Calculated properties

ScYAl2N4 (P2/m), on the lattice of ScInAl2N4; DFT-HSE06; calculated direct band gap: 1.666 eV
SnGeO4 (I-4m2), at 15 GPa; DSH; calculated direct band gap: 6.042 eV
Ba4CaTe5 (I4/mmm), +2.4% biaxial strain in the (110) plane; DFT-PBEsol; calculated direct band gap: 1.457 eV
Al3GaO4 (No. 1), +1.2% uniaxial strain along [001]; DFT-HSE06; calculated direct band gap: 3.679 eV
InGaN2 (R3m), +2% biaxial strain in the (0001) plane, other dimensions held; DFT-HSE06; calculated direct band gap: 1.116 eV; vs observed: In0.5Ga0.5N (alloy, wurtzite, P63mc): band gap = 1.75 eV (film, 295 K, optical absorption)
KSrCO3F (No. 187), -3% biaxial strain in the (0001) plane, other dimensions held; AM05; calculated direct band gap: 4.403 eV; vs observed: unstrained KSrCO3F (P-6m2): optical gap = 6.36 eV (single crystal, UV transmission cut-off wavelength)
chalcopyrite zinc silicon arsenide; PBEsol+D3; calculated direct band gap: 0.985 eV; vs observed: smallest direct gap = 2.13 eV (chalcopyrite, 298 K)
TlHfS2Cl (No. 11), +3% uniaxial strain along [010], other dimensions held; OFR2; calculated direct band gap: 1.509 eV